Simulation summary

With DFT-PBEsol, we obtain for Ni3AgCuGa3 (#25) ((100) biaxial strain, ε = +1.5%) a volume per atom of 13 Å³/atom.
Calculations on Mn2Co2Al7 (#12) ((001) biaxial strain, ε = -2%) with MACE-MPA-0 (machine-learned potential) yield a volume per atom of 13 Å³/atom.
With hybrid DFT (HSE06), we obtain for TiIr4Ge3 (#139) a volume per atom of 14 Å³/atom.
Calculations on KBiSe2 (P4/mbm) with LAK yield a volume per atom of 32 Å³/atom. In the lab, KBiSe2 (R-3m) shows a volume of 30.22 Å³/atom (298 K, diffraction).
With PET-OMat-S (machine-learned potential), we obtain for NpPt2 (#227) a volume per atom of 19 Å³/atom.
With DFT-PBEsol, we obtain for LaLu5IrS2 (#38) a volume per atom of 22 Å³/atom.
Calculations on YSeS (#8) with DFT (r2SCAN) yield a volume per atom of 25 Å³/atom.
With DFT (r2SCAN), we obtain for CoPt2Cu2 (#164) ([0001] axis strained uniaxially by +2.4%) a volume per atom of 13 Å³/atom.